NH4NbO(C2O4)2·4H2O (P21/m): theory against experiment

Volume
- calculated, r2SCAN+rVV10: 8.86 Å³/atom
- lab: 9.36 Å³/atom (153 K, diffraction)